DFT results

* GaAl₂N₂P (space group Cm): HSE12s electronic density of states near the Fermi level (within about 0.4 eV) 0.042 states/eV per atom
* Pb2CdO2I2 (space group C2/m): DFT (LDA) vt (polycrystal) 1.480 km s⁻¹, Debye characteristic temperature from elastic data 170.0 K
* VSiSb (space group P4/nmm): DFT (LDA) (remark: doubtful: it includes the strain energy of another functional's geometry) ΔEf -0.36 eV/atom
* Ag₈SeF₆ (space group R3̄): SevenNet-0 (machine-learned potential) bulk modulus B 53 GPa
* silver manganese oxide AgMnO₂ (space group C2/m), (100) plane strained biaxially by -2%: DFT-r2SCAN (remark: not the ground state) volume per atom 12.3 Å^3/atom
* In3AlSb3As (space group Cm), -1% uniaxial strain along [100]: DFT-r2SCAN cell length a 8.872 Å, lattice parameter b 8.982 Å, c-axis lattice parameter 7.738 Å, mass per unit volume 5.318 g/cc, mean NN distance 2.624 Å, shortest As–neighbor distance in the first coordination shell 2.480 Å
* GaAl₂BSb₄ (space group R3m): optB86b-vdW electronic density of states near the Fermi level (within about 0.2 eV) 0.036 states/eV per atom
* Li2CdI4 (space group P-42m), +2.4% biaxial strain in the (001) plane: r²SCAN+D3(BJ)-ATM volume per atom 36.5 Å^3/atom
* Ta₃C₂P (space group P6₃/mmc): DFT-PBEsol calculated energy band gap 0.00 eV
* sodium silver gold telluride Na₂AgAuTe₂ (space group P6̄m2): DFT (LDA) lowest ω_opt(Γ) (< 0 if imaginary) -61.59 cm⁻¹
* LiBaAs (space group P-6m2): DFT-PBEsol calculated energy band gap 0.52 eV
* LaFBr₂ (space group P6₃/mmc): DFT (LDA) lowest ω_opt(Γ) (< 0 if imaginary) 18.99 cm⁻¹
* BaAgZn6 (space group P4/mmm): PET-OMat-S (machine-learned potential) (remark: without LO-TO splitting) highest optical phonon frequency at Γ 169 cm⁻¹
* yttrium zirconium oxide Y₂ZrO₅ (space group Cmcm): SevenNet-0 (machine-learned potential) (remark: without LO-TO splitting) highest optical phonon frequency at Γ 675 cm⁻¹
* ordered Cd₀.₂Hg₀.₄Zn₀.₄S (space group R3m): PET-MAD-S 1.6 (machine-learned potential) single-crystal elastic constant C44 16.41 GPa, Poisson's ratio νH in the Hill approximation 0.363, isotropic aggregate VP 3.890 km s⁻¹, vt (polycrystal) 1.806 km s⁻¹, Debye characteristic temperature from elastic data 212.3 K
* Ti6AgIn (space group Pm-3): DFT-PBEsol highest zone-center phonon frequency of the computed cell 313.6 cm⁻¹, Poisson's ratio νH in the Hill approximation 0.281, isotropic aggregate VP 5.745 km s⁻¹, vt (polycrystal) 3.171 km s⁻¹, Debye characteristic temperature from elastic data 411.1 K
* Sb₂S₂Se (space group R3̄m), (0001) plane strained biaxially by -0.75%: HSE06+D3 (remark: without LO-TO splitting) highest optical phonon frequency at Γ 299 cm⁻¹
* ordered NaBeAs₀.₂₅P₀.₇₅ (space group I4mm), under 6 GPa pressure: DFT-HSE06 calculated energy band gap 2.19 eV
* hexagonal tungsten mononitride (space group P6̄m2), shear strain of +1.5% between the [0001] and [11̄00] directions: SCAN electronic density of states near the Fermi level (within about 0.2 eV) 0.480 states/eV per atom, Fermi-surface average of vF 7.506 10⁵ m/s, strain energy 0.991 meV/atom, shearing stress (τ) 2.036 GPa
* 3R-tantalum diselenide: DFT (LDA) electronic density of states near the Fermi level (within about 0.2 eV) 0.817 states/eV per atom, Fermi-surface average of vF 2.641 10⁵ m/s
* indium monotelluride (space group Fm3̄m), uniaxial strain ∥ [111]: -3%: N12 lowest ω_opt(Γ) (< 0 if imaginary) 74.19 cm⁻¹
* zirconium tin oxide Zr₃SnO (space group Pm3̄m): rSCAN calculated energy band gap 0.00 eV
* BaK₂HfSe₃S (space group P1): DFT-PBEsol mass per unit volume 4.309 g/cc, mean NN distance 2.710 Å, cell length a 6.330 Å, lattice parameter b 6.469 Å, c-axis lattice parameter 7.686 Å, average distance from the K site to the atoms in its nearest-neighbour shell 3.292 Å
* orthorhombic iron diselenide, (010) plane strained biaxially by +3%: PET-OMAD-S (machine-learned potential) direction-averaged lattice contribution to the thermal conductivity at 300 K 18.07 W m-1 K-1, Tr(κL)/3 at 300 K with zero isotopic mass variance 20.70 W m-1 K-1; vs observed: unstrained FeSe2 (Pnnm): thermal conductivity = 7.96 W/(m K) (polycrystal, 99.7% dense, 300 K, less the electrons' part, laser flash)